DFT results

PBEsol+D3(BJ) run on ordered CdSe0.5S0.5 (space group No. 115) finished: shear modulus (Hill average) = 15.49 GPa, Young's modulus (Hill average) = 42.90 GPa, elastic constant C11 = 89.09 GPa, elastic constant C12 = 41.30 GPa, elastic constant C13 = 56.52 GPa
mBJ run on CaMgSnO4 (space group No. 107) (remark: doubtful) finished: hole mass (harmonic mean over directions) = 1.596 m_e
r2SCAN run on PbSnSeTe (space group P4/mmm), -1.5% uniaxial strain along [100] finished: energy relative to the unstrained cell = 1.248 meV/atom, uniaxial stress, positive in tension = -0.837 GPa
revPBE run on TiWNi2 (space group No. 123) (remark: doubtful) finished: largest spin moment on one atom = 0.000 μB
PET-OMat-S (machine-learned potential) run on BiSb3Te6 (space group No. 160) (remark: doubtful: it includes the strain energy of another functional's geometry) finished: formation energy = -0.1 eV/atom
PBEsol run on CaCd2Sb2 (space group No. 164), at the lattice parameters of CaMn2Sb2 finished: calculated smallest direct gap = 0.515 eV
PW91 run on LaH2F (space group No. 191) finished: mean electron effective mass = 1.92 m_e
PET-MAD-S 1.6 (machine-learned potential) run on ordered In0.25Ga0.25Al0.5P0.75As0.25 (space group No. 25) finished: volume = 22 Å³/atom
PET-OMat-S (machine-learned potential) run on Sn5C3Ge2 (space group No. 160) finished: elastic constant C11 = 104.9 GPa, elastic constant C12 = 36.32 GPa, elastic constant C13 = 9.07 GPa, elastic constant C33 = 53.76 GPa, elastic constant C44 = -5.16 GPa
PBE run on ordered AlAs0.5Sb0.5 (space group No. 21), uniaxial strain ε = -3% along [100] finished: energy relative to the unstrained cell = 4.684 meV/atom, uniaxial stress, positive in tension = -1.803 GPa
PBEsol run on ordered BaZr0.5Ti0.5O3 (space group No. 123), +0.75% [001]/[100] shear strain finished: mean electron effective mass = 0.59 m_e
PBE run on KSc2AgSe4 (space group No. 10) finished: hole mass (harmonic mean over directions) = 0.347 m_e
HSE06@PBE run on InGa2Al3Sb6 (space group No. 6) finished: calculated band gap = 1.1 eV
PBE run on zinc-blende SiGe (space group F-43m) finished: formation energy = 0.0 eV/atom
SevenNet-l3i5+D3(BJ) (machine-learned potential) run on ordered Hf0.5Zr0.5O2 (space group No. 65) finished: shear modulus (Hill average) = 89.89 GPa, Young's modulus (Hill average) = 236.0 GPa, energy relative to the Pmmn structure = 17.26 meV/atom, Poisson's ratio (Hill average) = 0.313, longitudinal speed of sound in a polycrystal = 6.779 km/s, transverse speed of sound in a polycrystal = 3.537 km/s
SevenNet-l3i5+D3(BJ) (machine-learned potential) run on γ-silicon nitride (space group No. 227) finished: volume = 8 Å³/atom; vs lab value: Si3N4 (P63/m): volume = 10.39 Å³/atom (200 K, diffraction)
PET-OMat-S (machine-learned potential) run on BaTiAu4Al4 (space group P4mm) finished: bulk modulus = 76 GPa
MACE-MPA-0 (machine-learned potential) run on W2MoCrC4 (space group No. 25), biaxially strained by -1.5% in the (001) plane finished: energy relative to the unstrained cell = 10.89 meV/atom, mean in-plane stress, positive in tension = -11.88 GPa
r2SCAN run on L10 MnPd (space group No. 123) (remark: not the ground state) finished: mean Fermi velocity = 8.030 10⁵ m/s, spin polarisation near the Fermi level = -15.13 %, largest spin moment on one atom = 4.152 μB; vs lab value: MnPd (CuAuI type, P4/mmm): ordered moment = 4.4 μB (for Mn, 298 K, neutron diffraction)
AM05 run on titanium arsenide (TiAs) (space group No. 225) finished: volume = 17 Å³/atom
HSE06 run on copper silver selenide (AgCuSe) (space group No. 63), P = 10 GPa finished: calculated band gap = 0.0 eV
PBE run on PbZnSSe (space group No. 156), P = 6 GPa finished: lattice constant a = 3.936 Å, lattice constant c = 22.96 Å, density = 6.204 g/cm³, mean distance to the nearest neighbour = 2.483 Å, shortest distance from S to its first shell of neighbours = 2.332 Å, longest distance from S to its first shell of neighbours = 2.907 Å
r2SCAN run on HfTa2WC4 (space group No. 160) finished: density of states within about 0.4 eV of the Fermi level = 0.289 states/eV per atom
LDA run on GeSi2O6 (space group No. 5), uniaxial strain ∥ [100]: +2.4%, transverse dimensions constant finished: mean electron effective mass = 0.61 m_e
PET-OMat-S (machine-learned potential) run on In2GaAs3 (space group I-4m2), on the lattice of In2GaP3 finished: elastic constant C44 = 35.18 GPa, Poisson's ratio (Hill average) = 0.370, longitudinal speed of sound in a polycrystal = 4.543 km/s, transverse speed of sound in a polycrystal = 2.060 km/s, elastic Debye temperature = 238.1 K
PBE run on Cs2PtC2 (space group No. 164) finished: volume = 30 Å³/atom; vs lab value: volume = 28.71 Å³/atom (diffraction)
PBEsol run on InS (space group Fm-3m) finished: density of states at the Fermi level = 0.527 states/eV per atom, mean Fermi velocity = 7.557 10⁵ m/s, shear modulus (Hill average) = 14.85 GPa, Young's modulus (Hill average) = 41.52 GPa, energy relative to the Pnnm structure = 83.27 meV/atom, Poisson's ratio (Hill average) = 0.398
PBEsol run on α-gallium oxide (space group No. 167) (remark: doubtful: it includes the strain energy of another functional's geometry) finished: formation energy = -1.9 eV/atom; vs lab value: Ga2O3 (β, monoclinic, C2/m): formation enthalpy = -1089.1 kJ/mol
LDA run on InGa2N3 (space group No. 36), uniaxial strain ε = -0.5% along [100] finished: calculated band gap = 1.0 eV
rSCAN run on SnCl3 (space group No. 162) finished: density of states at the Fermi level = 1.141 states/eV per atom
TPSS run on antimony telluride (Sb2Te3), freestanding sheet finished: ionization energy = 5.0 eV
PBE run on Nb3Co4Si7 (space group No. 63) finished: lattice constant a = 3.450 Å, lattice constant b = 22.41 Å, lattice constant c = 9.927 Å